TASK predicts that trigonal InGeSe<sub>3</sub> [P-31m] has a computed energy gap of 1.68 eV.

HSE06 predicts that trigonal Mg<sub>2</sub>AsI<sub>3</sub>Br<sub>4</sub> [P-3] has a computed energy gap of 3.29 eV.

DD-RSH-CAM with spin-orbit coupling predicts that monoclinic Sr<sub>2</sub>PH [P2<sub>1</sub>/c] has a computed energy gap of 2.67 eV.

HSE06 gives trigonal ZnWN<sub>2</sub> [P3m1] a computed energy gap of 0.41 eV.

r2SCAN predicts that TcC in the tungsten carbide structure has a computed energy gap of 0.00 eV.

HSE06 predicts that orthorhombic beryllium silicate [Pnma] has a computed energy gap of 8.11 eV. Experiment gives Be2SiO4 (R-3) a band gap of 8.5 eV (single crystal, 300 K, estimate from VUV reflection and luminescence excitation spectra).

HSE06 gives orthorhombic TlTaSe<sub>3</sub> [Pnma] a computed energy gap of 0.63 eV.

r2SCAN predicts that spinel magnesium chromite has a computed energy gap of 2.79 eV. In the lab, MgCr2O4 (Fd-3m) shows a band gap of 2.98 eV (nanostructure).

r²SCANh gives tetragonal BaCu<sub>2</sub>O<sub>4</sub> [I4<sub>1</sub>/a] a computed energy gap of 1.93 eV.

DD-r²SCANH with spin-orbit coupling predicts that tetragonal ordered ZnSe<sub>0.5</sub>S<sub>0.5</sub> [P-4m2] has a computed energy gap of 3.13 eV.

HSE06 predicts that orthorhombic La<sub>2</sub>ThSi<sub>6</sub>CN<sub>10</sub> [Cmm2] has a computed energy gap of 2.87 eV.

PBEsol predicts that tetragonal Ba<sub>4</sub>HgSi [I4] has a computed energy gap of 0.00 eV.

DD-r²SCANH with spin-orbit coupling gives hexagonal Cs<sub>3</sub>MgTiBr<sub>9</sub> [P6<sub>3</sub>22] a computed energy gap of 4.09 eV.

DD-RSH-CAM gives monoclinic aluminum sulfide [Cc] a computed energy gap of 4.79 eV. In the lab, Al2S3 (wurtzite) shows a band gap of 4.1 eV (298 K).

HSEsol gives orthorhombic TlMnIBr<sub>2</sub> [Pnma] a computed energy gap of 2.92 eV.

HSE06 gives Gd3Au5O12 [P-1] a computed energy gap of 3.07 eV.

GW (G0W0@r²SCAN) gives hambergite (Be<sub>2</sub>(BO<sub>3</sub>)(OH)) a computed energy gap of 9.43 eV.

r²SCANh predicts that triclinic YMg<sub>7</sub>Al<sub>13</sub>C<sub>14</sub> [P1] has a computed energy gap of 2.42 eV.

r2SCAN gives hexagonal Na<sub>3</sub>BaCa<sub>3</sub> [P-6m2] a computed energy gap of 0.00 eV.

r²SCAN+rVV10 predicts that rhombohedral ordered Mg<sub>0.5</sub>Zn<sub>0.5</sub>Te [R3m] has a computed energy gap of 2.01 eV.

HSE06 gives monoclinic Pt<sub>2</sub>GeP<sub>2</sub>S [Pm] a computed energy gap of 0.40 eV.

HSE06 gives hexagonal zirconium diiodide [P6<sub>3</sub>/mmc] a computed energy gap of 0.83 eV. When ZrI2 (α (β-MoTe2 type), P21/m) is measured, the band gap is 0.1 eV (approximate, electrical).

HSE06 predicts that Cd4BeSe5 [I-4] has a computed energy gap of 1.97 eV.

r²SCAN+rVV10 predicts that KNaCu6S4 [Cm] has a computed energy gap of 0.56 eV.